Computed values

crystal & symmetry & case & theory & remark & electron work function [eV] & observed \\
\hline
RhMg2(001) surface & Cmcm & 13.4 Å thick layer & HISS & - & 3.48 & - \\
Ag8Ni(110) surface & I4/mmm & 18.0 Å thick layer & DFT-PBEsol & - & 4.47 & - \\
FeSn4 & P4/mcc & (101) surface, 4.2 Å film & DFT-PBEsol & - & 4.30 & - \\
Sn3Pd2RhY2La(010) surface & Amm2 & 6.5 Å thick layer & DFT-PBEsol & - & 3.36 & - \\
TaPt2S3Se3 & Cm & sheet, 2 layers & rev-vdW-DF2 & doubtful & 4.67 & - \\
Al4Co3(0001) surface & R-3m & 12.8 Å thick layer & WC & - & 4.49 & - \\
CuSrBaGe & - & thin (11-20)-oriented layer, thickness: approx. 9 Å, indexing: ordered cell, substitution: Ca for outermost Ba & optB88-vdW & - & 3.15 & - \\
Ni4TaP2(001) surface & P42/mnm & 3.5 Å thick layer & r²SCAN+rVV10 & - & 4.83 & - \\
AlMo3V3(100) surface & P-1 & 10.2 Å thick layer & DFT-PBEsol & - & 4.34 & - \\
Ga5Mn2Ti(100) surface & I4/mmm & 3.8 Å thick layer & HISS & doubtful & 4.33 & - \\
TlK(11-20) surface & P63/mmc & 10.7 Å thick layer & DFT (LDA) & - & 2.68 & - \\
AuAg2In & I-4m2 & (100) surface, 8.3 Å film & HISS & - & 4.27 & - \\
GaCoSc2(110) surface & Fm-3m & 4.5 Å thick layer & SOGGA & not the ground state & 3.26 & - \\
NiPd2Te6(10-10) surface & P-31m & 6.0 Å thick layer & DFT-PBEsol & - & 4.78 & - \\
RhSr6Sb2 & - & thin (10-10)-oriented layer, thickness: approx. 8 Å, indexing: ordered cell, substitution: Na for outermost Sr & PBEsol+D3(BJ)-ATM & - & 2.60 & - \\
4Ha-TaSe2 & - & atomically thin sheet, 3 monolayers & DFT (LDA) & doubtful: the cells may differ in a second way, such as a distortion that only some of them made, so their differences needn't come from the stated change & 5.83 & TaSe2 (P63/mmc): work function 5.5 eV (film, 4 layers, in-situ ultraviolet photoemission) \\